DFT results

We ran HSE06@PBE on M'-YTaO4 (No. 13) and found that its theoretical largest energy gap near the Fermi level is 5.939 eV and its theoretical occupied-unoccupied gap is 5.939 eV. Experiment gives it a band gap of 5.1 eV (powder, absorption edge and luminescence excitation).
We ran HSE06+D3(BJ) on Hg replacing In (next to 1 In and 3 Se) in hexagonal ordered InSe0.5S0.5 (No. 187) (dopant: Hg, 6.25%) and found that its theoretical largest energy gap near the Fermi level is 0.753 eV and its theoretical occupied-unoccupied gap is 0.000 eV.